Compound; Symmetry; System; Functional; Remark; Result; expt.
triclinic Sc16Sr7TeSe32; No. 2; -; HSEsol; -; theoretical band gap 1.43 eV; -
RbBiO3; R-3; -; the study of doping limits (r2SCAN, against HSE06's band edges); -; "p-type doping limit above the valence-band top 1.84 eV; n-type doping limit below the conduction-band bottom -1.26 eV"; -
Pa3GeSe2; Immm; -; r2SCAN+D4; -; "density 10.71 g/cm³; energy above competing phases 8 meV/atom; states at Fermi level 1.22 per eV per atom"; -
tetragonal AlGaCu2Te4; No. 82; -; r2SCAN+rVV10; -; "shear modulus 28 GPa; Young's modulus 72 GPa"; -
trigonal Zr4NiTe8; No. 164; -; DFT (r2SCAN); -; energy of formation -0.93 eV per atom; -
orthorhombic Rh3NiO8; No. 69; -; DFT (r2SCAN); -; "density 6.83 g/cm³; energy above competing phases 32 meV/atom; cohesive energy 4.55 eV/atom; states at Fermi level 0.41 per eV per atom"; -
HfW2B4; Immm; (112) surface; DFT (r2SCAN); -; work function 4.45 eV; -
hexagonal Cu8NiGe3; No. 173; -; DFT (r2SCAN); -; "shear modulus 46 GPa; Young's modulus 123 GPa"; -
trigonal Zn14TlLiS16; No. 156; -; r2SCANh; -; "theoretical band gap with spin-orbit coupling 1.97 eV; density 4.25 g/cm³; energy above competing phases 20 meV/atom"; -
rhombohedral Be24Zn7GeTe32; No. 160; (11-20) face; DFT (r2SCAN); -; surface energy 0.32 J/m²; -
orthorhombic Na2FeO4 (sodium ferrate); No. 63; -; r2SCAN+U+rVV10; -; "largest atomic moment 1.40 μB; magnetisation 0.00 T; lead of parallel spins over the best other order -3 meV per magnetic atom"; -
TiNb3S6; P63/mcm; -; r2SCAN+rVV10; -; "density 4.81 g/cm³; energy above competing phases -31 meV/atom; cohesive energy 5.85 eV/atom; states at Fermi level 0.07 per eV per atom"; -
Y4Sb3O; P4/nmm; -; DFT (PBEsol); -; net moment 0.00 μB per atom; -
defect chalcopyrite HgGa2S4; I-4; -; the study of doping limits (r2SCAN+rVV10, against HSE06's band edges); -; n-type doping limit below the conduction-band bottom 0.26 eV; -
orthorhombic PtMnSi; No. 62; (100) face; DFT (r2SCAN); -; work function 4.25 eV; -
orthorhombic Pd2NiTe2; No. 72; -; DFT (r2SCAN); -; net moment 0.00 μB per atom; -
tetragonal Gd4Si2O7S3; No. 141; -; hybrid DFT (HSE06); -; theoretical least direct gap 3.39 eV; -
cubic MgCa3O4; No. 221; -; TDDFT on the F centre (PBE0, in an embedded cluster); -; "mean energy of the F centre's absorption band by TDDFT 3.89 eV; photon energy of the lowest part of the F centre's band by TDDFT 3.89 eV; splitting of the F centre's band by TDDFT 0.00 eV"; -
AlTaO4; C2/m; (001) surface, slab: large; the study of adsorption in HSE06 (starting from r2SCAN's structures); -; adsorption energy of OH by HSE06 1.86 eV; -
monoclinic Zn4Mg5O9; No. 12; -; DFT (r2SCAN); -; "binding energy of a hydrogen-like donor 25.26 meV; orbital radius of a hydrogen-like donor 19.3 Å; static permittivity that screens a point charge 14.7"; -
Hg2SnGeAs4; I-4; (102) surface; r2SCAN+rVV10; -; surface energy 0.62 J/m²; -
hexagonal Au2Ca3Ba3Si; No. 189; -; DFT (r2SCAN); -; energy of formation -0.49 eV per atom; -
orthorhombic BeZnTe2; No. 31; -; DFT (r2SCAN); -; bulk modulus 54 GPa; -
trigonal Sc3C2Br; No. 164; -; DFT (r2SCAN); -; "theoretical least direct gap 0.87 eV; theoretical band gap with spin-orbit coupling 0.85 eV"; -
Ca2Gd3Bi3TeO13; C2/m; -; hybrid DFT (HSE06); the magnetic order is undecided; net moment 0.00 μB per atom; -
hexagonal Sn3Co6Nb; No. 176; -; DFT (r2SCAN); -; bulk modulus 81 GPa; -
cubic Sc3BiO6; No. 206; -; DFT (r2SCAN); -; "shear modulus 68 GPa; Young's modulus 179 GPa"; -
triclinic LiTeOF5 (lithium teflate); No. 1; -; r2SCAN+rVV10; -; "shear modulus 20 GPa; Young's modulus 47 GPa"; -
orthorhombic TaTiS; No. 25; -; DFT (r2SCAN); -; net moment 0.00 μB per atom; -
monoclinic CuLiSi2B12; No. 9; -; DFT (r2SCAN); -; "density 3.01 g/cm³; energy above competing phases 28 meV/atom; cohesive energy 5.67 eV/atom"; -
ScMoGe; P-62m; (30-31) surface; DFT (r2SCAN); -; surface energy 1.77 J/m²; -
orthorhombic TiO2 (titanium dioxide); No. 42; -; DFT (r2SCAN); -; volume 11.9 Å³ per atom; TiO2 (P42/mnm): volume 10.41 Å³/atom (diffraction)